When NaIBr₂ (space group R3̄m) is calculated with DFT (PBEsol), the effective mass of electrons is 0.40 m_0.
We ran r²SCAN+D3(BJ)-ATM on RbAgBr2 (space group P4/nmm) (on the lattice of CsAgBr2) and found that its wavenumber of the lowest-lying optical phonon at the Brillouin zone centre (negative if imaginary) is 23.94 cm^-1, its mean high-frequency relative permittivity is 3.138, its static refractive index n(0) averaged over directions is 1.771 and its optical birefringence (extraordinary minus ordinary) is -0.060.
When Hf₂VSSe₅ (space group P3m1) is calculated with r²SCAN+rVV10, the average DOS within approximately ±0.2 eV of the Fermi level is 0.253 states/eV per atom, the near-E_F spin polarization is 73.99 % and the maximum local spin moment is 1.446 μ_B.
When Ag₂GeTe₂S (space group Cmc2₁) is calculated with GAM (remark: doubtful: the gap is so narrow that the bands may be crossed or inverted), the theoretical E_g^dir is 0.310 eV.
When Ba₄ZnBi₅ (space group C2/m) is calculated with DFT (r2SCAN), the volume per atom is 38.4 Å3/atom.
When MgZnIn₄O₈ (space group F4̄3m) (-0.75% uniaxial strain parallel to [111]) is calculated with DFT (r2SCAN), the wavenumber of the lowest-lying optical phonon at the Brillouin zone centre (negative if imaginary) is 81.95 cm^-1, the mean phonon thermal conductivity κ_ph at a temperature of 300 K is 18.52 W/m-K, the κ_L (⊥ c, 300 K) is 18.55 W/m-K, the lattice thermal conductivity parallel to c (300 K) is 18.44 W/m-K and the direction-averaged lattice contribution to the thermal conductivity at 300 K with every element isotopically pure is 18.63 W/m-K.
We ran PET-OMat-S (machine-learned potential) on TaTiNbAu (space group P4mm) and found that its volume per atom is 17.7 Å3/atom.
When BeO (P42/mnm) is measured, the volume is 6.97 Å³/atom (diffraction). When BeO (space group P42/mnm) is calculated with DFT-LDA, the volume per atom is 7.0 Å3/atom.
We ran DFT (PBEsol) on W₄Ti₂C₃Si₃ (space group P3m1) and found that its ρ(300 K) is 71.0 μΩ-cm.
We ran hybrid DFT (HSE06) on In₂AlGaAs₂Sb₂ (space group Pm) and found that its transverse acoustic velocity v_T in polycrystalline form is 2.468 km/s and its Debye characteristic temperature from elastic data is 267.0 K.
When CdTi₂C (space group R3m) is calculated with DFT (r2SCAN), the ΔE_f is -0.65 eV/atom.
When Fr₂LiTl₃Cl₆ (space group Amm2) is calculated with DFT (PBEsol), the hole effective mass (harmonic mean over directions) is 0.731 m_0.
When In₃N₂ (space group C2/m) is calculated with SCAN+rVV10, the volume per atom is 15.1 Å3/atom.
We ran hybrid DFT (HSE06) on Ta2Nb2S7Se (space group P3m1) (remark: doubtful: it includes the strain energy of another functional's geometry) and found that its ΔE_f is -1.09 eV/atom.
We ran hybrid DFT (HSE06) on ordered Sc₂In₀.₅Al₀.₅ (space group P6̄m2) ([0001], [11̄00] shear strain component = +1.5%) and found that its average DOS within approximately ±0.2 eV of the Fermi level is 0.966 states/eV per atom, its elastic strain energy is 0.815 meV per atom and its shear stress τ is 0.775 GPa.
We ran r²SCANh on ordered CaS₀.₅Se₀.₅ (space group R3̄m) (-0.75% biaxial strain parallel to (0001)) and found that its theoretical E_g^dir is 3.977 eV.
We ran DFT (r2SCAN) on Mo₆RuCo (space group Pm3̄) and found that its average DOS within approximately ±0.2 eV of the Fermi level is 1.008 states/eV per atom, its near-E_F spin polarization is -0.91 % and its maximum local spin moment is 1.812 μ_B.
When NaHgSbSe₄ (space group I4̄) (lattice fixed to that of NaHgSbS₄) is calculated with hybrid DFT (HSE06), the wavenumber of the lowest-lying optical phonon at the Brillouin zone centre (negative if imaginary) is 29.41 cm^-1.
When TiGaB (space group P6̄m2) (+0.5% biaxial strain parallel to (0001)) is calculated with DFT (r2SCAN), the average DOS within approximately ±0.2 eV of the Fermi level is 0.150 states/eV per atom, the ⟨v_F⟩ is 3.170 10⁵ m/s, the elastic strain energy is 0.873 meV per atom and the mean in-plane stress σ_∥ (positive = tensile) is 2.209 GPa.
We ran HSEsol on Mg6Ir2Rh (space group P-3m1) and found that its volume per atom is 16.0 Å3/atom.
We ran DFT (PBEsol) on SrPbFeBiO6 (space group F-43m) (on the lattice of SrPbFeNbO6) and found that its net spin moment is 0.29 μB/atom.
We ran MS-PBEl on ScTi₂Nb₃Mo₃Ga₃ (space group Cmm2) and found that its volume per atom is 16.5 Å3/atom.
When B2 iron monosilicide ((110)-plane biaxial strain: +2%, cell clamped out of plane) is calculated with TM, the elastic strain energy is 14.83 meV per atom and the mean in-plane stress σ_∥ (positive = tensile) is 11.00 GPa.
We ran DFT (r2SCAN) on In₂GaAsSb₂ (space group P4̄m2) (under 8 GPa) and found that its lattice parameter a is 4.256 angstrom, its length of lattice vector c is 18.10 angstrom, its crystallographic density D_x is 6.257 g cm⁻³, its mean NN distance is 2.575 angstrom, its shortest Ga nearest-neighbour distance is 2.562 angstrom and its longest center-to-vertex distance in the Ga coordination polyhedron is 2.570 angstrom.
We ran DFT (PBEsol) on TaNbCu₃Ag₃ (space group P4mm) and found that its ΔE_f is 0.24 eV/atom.
When PbInFeF₆ (space group P3m1) is calculated with DFT (PBEsol), the wavenumber of the lowest-lying optical phonon at the Brillouin zone centre (negative if imaginary) is -67.27 cm^-1.
We ran DFT-LDA on Ti₄CuAl₃ (space group P3m1) and found that its average DOS within approximately ±0.2 eV of the Fermi level is 0.900 states/eV per atom.
We ran DFT (PBEsol) on Ti₃W₃Si₄ (space group Amm2) and found that its ΔE_f is -0.58 eV/atom.
We ran PET-OMat-S (machine-learned potential) on La₄O (space group Pm3̄m) (-2.4% biaxial strain parallel to (110)) and found that its elastic strain energy is 9.012 meV per atom and its mean in-plane stress σ_∥ (positive = tensile) is -2.191 GPa.
We ran rVV10 on ordered Al₂Se₁.₅S₁.₅ (space group Cm) and found that its theoretical E_g^dir is 1.670 eV.
When strontium disilicide (SrSi₂) (space group P4/nmm) is calculated with hybrid DFT (HSE06), the average DOS within approximately ±0.2 eV of the Fermi level is 0.502 states/eV per atom.
We ran DFT (r2SCAN) on K₂CaPbO₄ (space group P2/m) and found that its volume per atom is 15.7 Å3/atom.